- Nb$_5$RuSi$_2$ (P$\bar{4}$m2, tetragonal): PBEsol elastic Debye temperature 488.8 K
- ZrNbVMn (Pmma, orthorhombic), superlattice period 2 + 2: BEEF-vdW density of states within about 0.4 eV of the Fermi level 1.054 states/eV per atom
- B31 rhodium germanide: HISS calculated band gap 0.00 eV; vs observed: band gap = 0 eV (a metal, no gap)
- NbMo$_2$Ru$_3$ (P$\bar{6}$m2, hexagonal): LDA density of states within about 0.4 eV of the Fermi level 1.006 states/eV per atom
- hcp Au (P63/mmc): r2SCAN density 18.58 g/cm³, mean distance to the nearest neighbour 2.896 Å, lattice constant a 2.896 Å, lattice constant c 4.846 Å, mean distance from Au to its 12 nearest neighbours 2.920 Å; vs observed: a = 2.9, c = 4.88 Å (diffraction); Au (native gold, Fm-3m): density = 19.3 g/cm³
- TiO2 (I41/amd): r2SCAN (remark: doubtful) hole mass (harmonic mean over directions) 1.347 m_e; vs observed: TiO2 (anatase, I41/amd): hole mass = 0.8 m_e (298 K)
- tetragonal barium peroxide: r2SCAN formation energy -2.14 eV per atom; vs observed: formation enthalpy = -634 kJ/mol (298 K)
- YNi$_2$In (Pmma, orthorhombic): r2SCAN density of states within about 0.4 eV of the Fermi level 0.671 states/eV per atom, shear modulus (Hill average) 48.31 GPa, Young's modulus (Hill average) 124.6 GPa, Poisson's ratio (Hill average) 0.289, longitudinal speed of sound in a polycrystal 4.644 km/s, transverse speed of sound in a polycrystal 2.528 km/s
- Al$_2$S$_2$Te (I4$_1$md, tetragonal): HSE06 calculated band gap 3.57 eV
- TaTi (P4/nmm), 2 + 2 superlattice: PBEsol density of states within about 0.4 eV of the Fermi level 1.685 states/eV per atom
- AlGa (C2/m, monoclinic), superlattice period 4 + 4: r2SCAN volume 17.7 Å³ per atom
- Bi$_2$O$_3$ (bismuth oxide) (P$\bar{3}$m1, trigonal): PBEsol elastic constant C44 51.19 GPa, Poisson's ratio (Hill average) 0.371, longitudinal speed of sound in a polycrystal 4.129 km/s, transverse speed of sound in a polycrystal 1.869 km/s, elastic Debye temperature 253.5 K; vs observed: Bi2O3 (α, P21/c): Debye temperature = 316 K